DFT results

Gd3Sb5O12 in I-43m was studied in HSE, where its computed least direct gap equals 4.26 eV.
BaSrZrSnO6 in F-43m was studied in r²SCAN, where its volume equals 14 Å³/atom.
strontium iridium oxide (Sr2IrO3) in Immm was studied in r²SCAN, where its shear modulus equals 68 GPa and its Young's modulus equals 172 GPa.
Within r²SCAN, against HSE06's band edges, the point defect C_i in β-NaFeO2-type zinc germanium nitride is found to have a defect's donor level, below the conduction-band bottom of 1.36 eV and a defect's deepest level, from the nearer band edge of 1.36 eV.
Within the study of doping limits (r²SCAN, against HSE06's band edges), CuGa2AsS2 in I-4m2 is found to have a n-type doping limit below the conduction-band bottom of -0.146 eV and a p-type doping limit above the valence-band top of 0.07 eV.
Within r²SCAN+U, strontium manganese oxide (Sr2Mn2O5) in Pbam is found to have a net moment of 0.0 μB/atom.
Within HSE06+D3, indium aluminum arsenide (In7AlAs8) in F-43m is found to have a computed band gap of 0.9 eV.
Within r²SCAN+rVV10, calcium tin oxide (Ca9Sn3O2) in P-3m1 is found to have a density of 3.61 g/cm³, an energy above competing phases of 18 meV/atom and a cohesive energy of 4.04 eV/atom.
Within r²SCAN+rVV10, Rb4OI2 in I4/mmm is found to have a shear modulus of 6 GPa and a Young's modulus of 17 GPa.
Within r²SCAN+U+rVV10, ZnMnTeO6 in P312 is found to have a largest atomic moment of 2.58 μB, a magnetisation of 0.00 T and a lead of parallel spins over the best other order of -2 meV per magnetic atom.
AlSiPo in R-3m was studied in r²SCAN, where its density equals 4.97 g/cm³, its energy above competing phases equals 34 meV/atom and its cohesive energy equals 3.62 eV/atom.
Within r²SCAN, Ag8Al8SeS15 in C2 is found to have a net moment of 0.0 μB/atom.
sodium mercury tin sulfide (Na2HgSnS4) in I-4 was studied in r²SCAN, where its bulk modulus equals 31 GPa.
mercury cadmium telluride (HgCd4Te5) in R3m was studied in a fit to the RPA's screening (on r²SCAN's bands), where its inverse range of the screening equals 1.12 Å⁻¹.
Within r²SCAN+rVV10, the (010) surface of fergusonite samarium niobate (remark: 4f levels left out) is found to have a semilocal electron affinity of 3.35 eV and a semilocal ionisation energy of 7.49 eV.
rock-salt CoO in Fm-3m was studied in r²SCAN+rVV10, where its energy of formation equals -1.1 eV/atom. Experimentally, it has a formation enthalpy of -237.9 kJ/mol, or -1.233 eV/atom.